First-principles data

With r²SCAN, we obtain for Ca3Al2Ge3O12 (#142) a shear modulus of 95 GPa and a Young's modulus of 239 GPa. With r²SCAN, we obtain for Cu6Be6Zn (#139) a bulk modulus of 149 GPa. With PBEsol, we obtain for SmNi2Si2 (#139) (remark: 4f moments left out) a net moment of 0.00 μB per atom. With r²SCANh, we obtain for Zn2I5Cl (C2) a net moment of 0.00 μB per atom. Calculations on ZnInSbTe (#29) with r²SCAN yield a net moment of 0.00 μB per atom. With Boltzmann equation in the hybrid HSE06, we obtain for β-Y2Si2O7 (C2/m) (temperature: 300) a mean lattice thermal conductivity at 300 K by the Boltzmann equation in HSE06 of 9.50 W/(m K), a lattice thermal conductivity in HSE06 at 300 K in the worst direction of 7.24 W/(m K), a ratio of the lattice thermal conductivity in HSE06 at 300 K in the best direction to that in the worst of 1.6, a mean width of the phonons, as a share of their frequency, in HSE06 at 300 K of 1.6 % and a share of the lattice thermal conductivity that is tunnelling between modes at 300 K by the Boltzmann equation in HSE06 of 2.97 %. As measured, it has a thermal conductivity of 5.4 W/(m K) (295 K). With r²SCAN+U, we obtain for Na2NiSnO4 (#12) a computed band gap of 2.44 eV. Calculations on MgAu3 (#221) with r²SCAN yield a root-mean-square Fermi velocity of 12.82 10⁵ m/s, a plasma frequency along a of 8.51 eV, a plasma frequency along b of 8.51 eV and a plasma frequency along c of 8.51 eV. With r²SCAN, we obtain for CsIO3 (#160) (temperature: 300) a lattice thermal conductivity in its best direction at 300 K by the Boltzmann equation in r2SCAN of 1.10 W/(m K), a mean lattice thermal conductivity with one isotope of each element at 300 K by the Boltzmann equation in r2SCAN of 1.08 W/(m K), a share of the heat-carrying phonons' scattering that is by four-phonon collisions at 300 K by the Boltzmann equation in r2SCAN of 19.0 %, a free path beyond which half of the heat is carried at 300 K by the Boltzmann equation in r2SCAN of 7.9 nm, a lattice thermal conductivity along a at 300 K by the Boltzmann equation in r2SCAN of 1.10 W/(m K) and a lattice thermal conductivity along b at 300 K by the Boltzmann equation in r2SCAN of 1.10 W/(m K). Calculations on Sc2TcCu (#225) with r²SCAN+rVV10 yield a volume of 16.6 Å³ per atom. Calculations on YRh(BO3)2 (#155) with r²SCAN, at 300 K with vibrations yield a volume at 300 K with vibrations by r2SCAN of 10.47 Å³ per atom. Calculations on ErCl3 (#70) with r²SCAN+rVV10 yield a density of 3.84 g/cm³ and an energy above competing phases of 16 meV/atom. In the lab, ErCl3 (C2/m) shows a density of 3.77 g/cm³. With r²SCAN, we obtain for Cs2Rh2AlAs2Te2 (P-4m2) a bulk modulus of 39 GPa. Calculations on P4Se3 (#160) (temperature: 600, bands: hse06, carriers: holes, doping: 21) with strained cells' stresses (r²SCAN+rVV10) yield a longitudinal modulus, as AMSET was given it of 21 GPa. Calculations on In3AsSe3 (#8) with AMSET without the carriers' screening of phonons (r²SCAN's bands fitted to HSE06's, with spin-orbit coupling) yield a share of polar phonons in the pure crystal's scattering of holes at 600 K of 93 %, a ratio of the best axis's peak power factor with holes at 600 K by AMSET to the worst axis's at that doping of 29.9, a peak power factor with holes at 600 K by AMSET along the best axis of 17.2 μW/(cm K²), a conductivity with 10¹⁹ holes per cm³ at 600 K by AMSET of 9 S/cm and a mobility with 10¹⁹ holes per cm³ at 600 K by AMSET of 6 cm²/(V s). Calculations on CuBe6 (#148) with r²SCAN yield a bulk modulus of 135 GPa. Calculations on CsGeCl3 (#217) with r²SCAN+rVV10 yield a volume of 30.7 Å³ per atom. Calculations on W4Te2Se3S3 (R3m) (carriers: holes) with PBEsol, with HSE06's band energies (remark: not converged) yield a hole mobility along c, where the crystal is tetragonal, trigonal or hexagonal of 130 cm²/(V s). With phonons alone in PBEsol, with the spins held in order, at 300 K, we obtain for FeIr8 (#139) a phonon-limited mean free path of electrons at 300 K of 5.7 nm and a phonon-limited resistivity at 300 K of 13.66 μΩ cm. Calculations on Zn2SiSe4 (#121) with r²SCAN+rVV10 yield a computed least direct gap of 2.77 eV. Calculations on Hf2ReH (Immm) with rev-vdW-DF2 yield a volume of 14.8 Å³ per atom. Calculations on a chalcopyrite Ga0.5Al0.5As(211) slab with r²SCAN yield a surface energy of 0.93 J/m². With r²SCAN, for the best-conducting or the mean polarisation, we obtain for Zr3C2Cl2 (#164) an energy of the lowest plasmon for the best-conducting or the mean polarisation of 1.92 eV. With r²SCAN+U, we obtain for Pt2TiO6 (Pbcn) a volume of 10.6 Å³ per atom. Calculations on an Os2TiAl(221) slab (#225) with PBEsol yield a surface energy of 3.16 J/m². With r²SCAN+U, we obtain for CuMgO2 (#67) a shear modulus of 93 GPa and a Young's modulus of 235 GPa. Calculations on KHg2NbMo2Te2Se4 (#8) with r²SCAN+rVV10 yield a volume of 24.2 Å³ per atom. With r²SCAN+U, we obtain for LiMnF3 (Pc) a shear modulus of 25 GPa and a Young's modulus of 66 GPa. With r²SCAN, we obtain for an ordered Mg0.25Cd0.75Se(210) slab (#215) a surface energy of 0.49 J/m². With G0W0@r²SCAN (with r²SCAN's spin-orbit coupling added), we obtain for Lu2TiO5 (#63) a computed least direct gap by G0W0 with spin-orbit coupling of 5.32 eV and a computed excess of the least direct gap over the band gap by G0W0 with spin-orbit coupling of 0.06 eV. Calculations on SrCdO2 (#166) with HSE06 yield a computed band gap of 3.16 eV. With r²SCAN, we obtain for AgGaSiS4 (#82) a net moment of 0.00 μB per atom.